- SiTe2 [I-42d], at 6 GPa: DFT (PBEsol) volume 26 Å³ per atom
- BeCu2ZrS4 [Ama2]: PET-MAD-S 1.6 (machine-learned potential) bulk modulus 89 GPa
- γ-titanium monoaluminide [P4/mmm], uniaxial strain ∥ [001]: +0.5%: MACE-MPA-0 (machine-learned potential) volume 16 Å³ per atom
- CaTiCl5 [C2/c]: DFT (PBEsol) (remark: without LO-TO splitting) highest zone-center phonon frequency 335 cm⁻¹
- AgSmO2 [R-3m]: HSE06 hybrid DFT theoretical band gap 0.0 eV
- cubic perovskite lanthanum gallium oxide: DFT-LDA volume 12 Å³ per atom [experiment: LaGaO3 (Pnma): volume 11.74 Å³/atom (diffraction)]
- N2Se3O2 [C2/c]: vdW-DF2 (remark: doubtful: it includes the strain energy of another functional's geometry) formation energy 0.2 eV per atom
- Cu2HgGeS4 [P1]: r2SCAN meta-GGA density of states within about 0.4 eV of the Fermi level 0.184 states/eV per atom, energy relative to the I-42m order 87.99 meV/atom